First-principles data

Experimentally, WO3 (P21/c) has a = 7.297, b = 7.528, c = 7.68 Å (monoclinic, powder, P21/n setting, XRD Rietveld refinement, on the paper's own axes). DFT (PBEsol) gives monoclinic WO3 (space group P21/c) (remark: doubtful: a label or description may not fit the structure that was computed) a lattice constant a of 7.630 angstrom.

r2SCAN meta-GGA gives Mg1 Ti5 (space group P-6m2) a lattice constant a of 2.955 angstrom, a lattice parameter c of 14.29 angstrom, a ρ of 4.050 g/cc, a mean nearest-neighbour (NN) spacing of 2.842 angstrom, a minimum first-shell coordination distance d_min of Mg of 2.955 angstrom and a distance from magnesium to the furthest atom in its first coordination sphere of 3.103 angstrom.

r2SCAN meta-GGA predicts that Ge1 La2 Ni3 (space group P-6m2) has a lattice constant a of 4.116 angstrom, a lattice parameter c of 8.217 angstrom, a ρ of 7.253 g/cc, a mean nearest-neighbour (NN) spacing of 2.620 angstrom, a minimum first-shell coordination distance d_min of La of 3.107 angstrom and a distance from lanthanum to the furthest atom in its first coordination sphere of 3.176 angstrom.

As measured, unstrained Hg1 K2 Se4 Sn1 (tetragonal) has a density of 5.237 g/cm³ (X-ray density). As measured, unstrained Hg1 K2 Se4 Sn1 (I-42m) has a = 8.068, c = 6.95 Å (diffraction). HSE06 hybrid DFT predicts that Hg1 K2 Se4 Sn1 (space group I-42m) (-3% biaxial strain parallel to (001)) has a lattice constant a of 7.946 angstrom, a lattice parameter c of 7.111 angstrom, a ρ of 5.277 g/cc, a mean nearest-neighbour (NN) spacing of 2.771 angstrom, a minimum first-shell coordination distance d_min of Hg of 2.722 angstrom and a distance from mercury to the furthest atom in its first coordination sphere of 2.722 angstrom.

DFT (PBEsol) gives Cd4 Se3 Te1 (space group Cm) a lattice constant a of 16.16 angstrom, a lattice parameter b of 4.378 angstrom, a lattice parameter c of 7.563 angstrom, a ρ of 5.715 g/cc, a mean nearest-neighbour (NN) spacing of 2.657 angstrom and a lattice parameter β (conventional cell) of 117.9 °.

In the lab, CuTe (Pmmn) shows a = 3.149, b = 4.086, c = 6.946 Å (on the paper's own axes) and a density of 7.1 g/cm³ (vulcanite, calculated from unit cell, X-ray). r2SCAN+D3(BJ) predicts that vulcanite CuTe has a lattice constant a of 3.204 angstrom, a lattice parameter b of 3.974 angstrom, a lattice parameter c of 7.043 angstrom, a ρ of 7.078 g/cc, a mean nearest-neighbour (NN) spacing of 2.582 angstrom and a minimum first-shell coordination distance d_min of Te of 2.582 angstrom.

r2SCAN meta-GGA predicts that Hf1 Ni1 P1 (space group P-6m2) has a lattice constant a of 3.722 angstrom, a lattice parameter c of 3.586 angstrom, a ρ of 10.35 g/cc, a mean nearest-neighbour (NN) spacing of 2.365 angstrom, a minimum first-shell coordination distance d_min of P of 2.149 angstrom and a distance from phosphorus to the furthest atom in its first coordination sphere of 2.149 angstrom.

r2SCAN meta-GGA predicts that Bi2 O7 Sr2 (space group Imma) has a lattice constant a of 7.813 angstrom, a lattice parameter b of 10.81 angstrom, a lattice parameter c of 7.893 angstrom, a ρ of 7.026 g/cc and a mean nearest-neighbour (NN) spacing of 2.154 angstrom.

rVV10 predicts that Y2In2Se5S (space group Cm) has a lattice constant a of 20.47 angstrom, a lattice parameter b of 4.178 angstrom, a lattice parameter c of 7.230 angstrom, a ρ of 4.789 g/cc, a mean nearest-neighbour (NN) spacing of 2.684 angstrom and a lattice parameter β (conventional cell) of 110.7 °.

As measured, HgCN2 (P21/c) has a = 5.552 Å (diffraction by Liu et al., on the paper's own axes). r2SCAN+rVV10 predicts that HgCN2 (space group P21/c) has a lattice constant a of 5.484 angstrom, a lattice parameter b of 6.995 angstrom, a lattice parameter c of 6.722 angstrom, a ρ of 6.653 g/cc, a mean nearest-neighbour (NN) spacing of 1.435 angstrom and a lattice parameter β (conventional cell) of 111.3 °.

r2SCAN meta-GGA predicts that Al1 B1 N2 (space group R3m) (-0.75% strain applied along the [0001] axis) has a lattice constant a of 2.851 angstrom, a lattice parameter c of 27.69 angstrom, a ρ of 3.364 g/cc, a mean nearest-neighbour (NN) spacing of 1.649 angstrom, a minimum first-shell coordination distance d_min of Al of 1.796 angstrom and a distance from aluminum to the furthest atom in its first coordination sphere of 1.863 angstrom.

Experimentally, CuBS2 (I-42d) has a = 5.044, c = 8.947 Å (powder X-ray diffraction). r2SCAN meta-GGA predicts that chalcopyrite CuBS₂ has a lattice constant a of 4.988 angstrom, a lattice parameter c of 9.034 angstrom, a ρ of 4.092 g/cc, a mean nearest-neighbour (NN) spacing of 2.026 angstrom and an average distance from Cu to its 4 nearest neighbors of 2.262 angstrom.

Measurements on unstrained C1 Mg1 N2 (R-3m) find a = 3.273, c = 14.128 Å (powder X-ray diffraction). r2SCAN meta-GGA predicts that C1 Mg1 N2 (space group R-3m) (-1% biaxial strain parallel to (0001)) has a lattice constant a of 3.231 angstrom, a lattice parameter c of 14.17 angstrom, a ρ of 2.502 g/cc, a mean nearest-neighbour (NN) spacing of 1.463 angstrom, a minimum first-shell coordination distance d_min of C of 1.222 angstrom and a distance from carbon to the furthest atom in its first coordination sphere of 1.222 angstrom.

r2SCAN+rVV10 predicts that Ni2Te (space group Cmcm) (+1.5% biaxial strain in the (010) plane) has a lattice constant a of 3.654 angstrom, a lattice parameter b of 15.54 angstrom, a lattice parameter c of 3.694 angstrom, a ρ of 7.757 g/cc, a mean nearest-neighbour (NN) spacing of 2.457 angstrom and a minimum first-shell coordination distance d_min of Te of 2.457 angstrom.

r2SCAN meta-GGA predicts that Ga2 Mg2 Sr1 Zn2 (space group R-3m) has a lattice constant a of 4.390 angstrom, a lattice parameter c of 26.70 angstrom, a ρ of 4.545 g/cc and a mean nearest-neighbour (NN) spacing of 2.748 angstrom.

Experimentally, Bi1 Cu1 O1 Se1 (P4/nmm) has a = 3.919, c = 8.907 Å (tetragonal ZrCuSiAs type, 300 K, powder XRD) and a density of 8.9 g/cm³ (ZrCuSiAs type, 298 K, theoretical density from lattice parameters). DFT (PBEsol) predicts that Bi1 Cu1 O1 Se1 (space group P4/nmm) has a lattice constant a of 3.898 angstrom, a lattice parameter c of 8.894 angstrom, a ρ of 9.030 g/cc, a mean nearest-neighbour (NN) spacing of 2.404 angstrom, a minimum first-shell coordination distance d_min of Se of 2.485 angstrom and a distance from selenium to the furthest atom in its first coordination sphere of 2.485 angstrom.

r2SCAN meta-GGA predicts that Cl3 In1 K1 (space group R3) (-1% biaxial strain parallel to (0001)) has a lattice constant a of 7.497 angstrom, a lattice parameter c of 19.50 angstrom, a ρ of 2.732 g/cc, a mean nearest-neighbour (NN) spacing of 2.703 angstrom, a minimum first-shell coordination distance d_min of Cl of 2.521 angstrom and a distance from chlorine to the furthest atom in its first coordination sphere of 2.566 angstrom.

In the lab, RuO2 (Pa-3) shows a = 4.859 Å (time-of-flight neutron powder diffraction). In the lab, RuO2 (tetragonal, P42/mnm) shows a density of 6970 kg/m³, or 6.97 g/cm³ (298 K). r2SCAN meta-GGA predicts that pyrite-type RuO₂ has a lattice constant a of 4.844 angstrom, a ρ of 7.777 g/cc and a mean nearest-neighbour (NN) spacing of 1.983 angstrom.

r2SCAN+D3(BJ) predicts that BiSb3S4Te2 (space group Cm) has a lattice constant a of 19.29 angstrom, a lattice parameter b of 4.050 angstrom, a lattice parameter c of 7.098 angstrom, a ρ of 5.779 g/cc, a mean nearest-neighbour (NN) spacing of 2.753 angstrom and a lattice parameter β (conventional cell) of 96.92 °.

r2SCAN meta-GGA predicts that HfMoN2 (space group Pmma) has a lattice constant a of 5.557 angstrom, a lattice parameter b of 2.988 angstrom, a lattice parameter c of 5.187 angstrom, a ρ of 11.66 g/cc and a mean nearest-neighbour (NN) spacing of 2.210 angstrom.

r2SCAN meta-GGA gives Cl6 Sr1 Th1 (space group R-3) a lattice constant a of 6.824 angstrom, a lattice parameter c of 19.51 angstrom, a ρ of 3.371 g/cc, a mean nearest-neighbour (NN) spacing of 2.722 angstrom, a minimum first-shell coordination distance d_min of Cl of 2.696 angstrom and a distance from chlorine to the furthest atom in its first coordination sphere of 2.907 angstrom.

r2SCAN meta-GGA predicts that GaBNSb (space group P3m1) (+2.4% biaxial strain in the (0001) plane) has a lattice constant a of 3.539 angstrom, a lattice parameter c of 5.801 angstrom, a ρ of 5.710 g/cc, a mean nearest-neighbour (NN) spacing of 1.878 angstrom, a minimum first-shell coordination distance d_min of B of 1.558 angstrom and a distance from boron to the furthest atom in its first coordination sphere of 1.558 angstrom.

HSE06 hybrid DFT predicts that Hf1 O8 Si1 Ti2 (space group Cmm2) (under 6 GPa pressure) has a lattice constant a of 6.336 angstrom, a lattice parameter b of 6.398 angstrom, a lattice parameter c of 5.893 angstrom, a ρ of 5.982 g/cc, a mean nearest-neighbour (NN) spacing of 1.853 angstrom and a minimum first-shell coordination distance d_min of Ti of 1.903 angstrom.

r2SCAN meta-GGA predicts that Al4 As4 Ga1 Sb1 (space group I-4m2) has a lattice constant a of 4.088 angstrom, a lattice parameter c of 28.84 angstrom, a ρ of 4.129 g/cc and a mean nearest-neighbour (NN) spacing of 2.487 angstrom.

When C1 Si1 (mixed 4H and 6H, P63mc) is measured, the density is 3.21 g/cm³ (ceramic, sintered with 1.5 wt% C added, about 0.6 wt% O in powder). r2SCAN meta-GGA gives C1 Si1 (space group P4₂/mnm) a lattice constant a of 5.287 angstrom, a lattice parameter c of 3.075 angstrom, a ρ of 3.098 g/cc and a mean nearest-neighbour (NN) spacing of 1.859 angstrom.

HSE06+D3 predicts that B1 Cl2 F1 (space group Cmcm) (under 6 GPa pressure) has a lattice constant a of 5.379 angstrom, a lattice parameter b of 4.917 angstrom, a lattice parameter c of 10.09 angstrom, a ρ of 2.507 g/cc, a mean nearest-neighbour (NN) spacing of 1.517 angstrom and a minimum first-shell coordination distance d_min of B of 1.319 angstrom.

r2SCAN meta-GGA gives AlB2P2As (space group I-4m2) (-1% biaxial strain in the (001) plane) a lattice constant a of 3.416 angstrom, a lattice parameter c of 15.30 angstrom, a ρ of 3.451 g/cc, a mean nearest-neighbour (NN) spacing of 2.078 angstrom, a minimum first-shell coordination distance d_min of Al of 2.300 angstrom and a distance from aluminum to the furthest atom in its first coordination sphere of 2.300 angstrom.

r2SCAN meta-GGA predicts that Ga1 In1 P1 Sb1 (space group Pmm2) (+2% biaxial strain parallel to (100)) has a lattice constant a of 4.159 angstrom, a lattice parameter b of 4.352 angstrom, a lattice parameter c of 6.179 angstrom, a ρ of 5.008 g/cc, a mean nearest-neighbour (NN) spacing of 2.552 angstrom and a minimum first-shell coordination distance d_min of Ga of 2.463 angstrom.

Measurements on unstrained O2 Sr1 (tetragonal, I4/mmm) find a density of 4.71 g/cm³ (X-ray density). r2SCAN meta-GGA predicts that O2 Sr1 (space group Cmcm) (-2% strain applied along the [100] axis) has a lattice constant a of 5.046 angstrom, a lattice parameter b of 8.390 angstrom, a lattice parameter c of 4.895 angstrom, a ρ of 3.833 g/cc, a mean nearest-neighbour (NN) spacing of 1.833 angstrom and a minimum first-shell coordination distance d_min of O of 1.497 angstrom.

r2SCAN meta-GGA predicts that Al1 As1 Ga3 Sb3 (space group P3m1) has a lattice constant a of 4.253 angstrom, a lattice parameter c of 14.04 angstrom, a ρ of 5.107 g/cc, a mean nearest-neighbour (NN) spacing of 2.583 angstrom, a minimum first-shell coordination distance d_min of As of 2.474 angstrom and a distance from arsenic to the furthest atom in its first coordination sphere of 2.567 angstrom.

r2SCAN meta-GGA gives Ca1 In4 La1 (space group Imm2) (-2% strain applied along the [100] axis) a lattice constant a of 4.718 angstrom, a lattice parameter b of 7.684 angstrom, a lattice parameter c of 9.181 angstrom, a ρ of 6.369 g/cc, a mean nearest-neighbour (NN) spacing of 3.067 angstrom and a minimum first-shell coordination distance d_min of Ca of 3.405 angstrom.

Experimentally, Ca1 H6 Ir1 Na1 (F-43m) has a = 7.23 Å (powder diffraction). r2SCAN meta-GGA predicts that Ca1 H6 Ir1 Na1 (space group F-43m) has a lattice constant a of 7.175 angstrom, a ρ of 4.700 g/cc and a mean nearest-neighbour (NN) spacing of 1.861 angstrom.